## FePd (iron palladium) in R-3m, rhombohedral, alternating spin-up and spin-down (11-20) planes
DFT-PBEsol results
net spin moment: 0.00 μB/atom
expt.: FePd (alloy, Fm-3m): saturation moment per atom 1.685 μB (magnetic induction)

## GeCr2SiTe6 in R3
DFT-HSE06 results
net spin moment: 0.60 μB/atom

## Fe3Co2Pt in P2/m, monoclinic, under biaxial strain of -0.75% in the (001) plane
DFT-PBE results
net spin moment: 1.97 μB/atom

## L10 FePt in P4/mmm
PW91 results
net spin moment: 1.60 μB/atom
expt.: net moment 1.7 μB/atom

## BaFe2ZrO6 in R3, rhombohedral
DFT-HSE06 results
net spin moment: 0.00 μB/atom

## Mn3WSb4 in P2/m, monoclinic
DFT-PBEsol results
net spin moment: 0.97 μB/atom

## SnMoO4 in Cmmm, +1% biaxial strain in the (001) plane
DFT-PBE results
net spin moment: 0.32 μB/atom

## W2TaReS8 in P-6m2, hexagonal
r2SCAN+D3(BJ) results
net spin moment: 0.06 μB/atom

## BiFe2AlO6 in R3
DFT-r2SCAN results
net spin moment: 0.00 μB/atom

## MoVS4 in P-3m1, trigonal, ε_[1-100] = -1%, uniaxial
DFT (LDA) results
net spin moment: 0.00 μB/atom

## Pt2Pd3Ge2V3 in P3m1
WC results
net spin moment: 0.57 μB/atom

## CuFe2S4 in Fd-3m, cubic, pressure: 1.5 GPa
DFT-PBEsol results
remark: doubtful: two programs disagree under PBEsol
net spin moment: 0.31 μB/atom